Calculated properties

Within r2SCAN, Ba3ZrSb2O9 in P3m1 is found to have an average volume per atom of 15.2 Å³/atom.

double perovskite Cs2BiInBr6 was studied in r2SCAN+rVV10, where its magnetization M equals 0.00 μB/atom.

Within r2SCAN, RaAuH2 in P4/mbm is found to have a ρ of 9.25 g/cm3, a decomposition energy ΔEd (compound minus competing phases) of 69 meV atom⁻¹, an E_coh of 2.80 eV atom⁻¹ and a DOS at the Fermi level of 0.30 per eV per atom.

vaterite calcium carbonate (Ama2 model) was studied in r2SCAN, where its average volume per atom equals 12.2 Å³/atom. Measurements on CaCO3 (Ama2) find a volume of 12.22 Å³/atom (diffraction).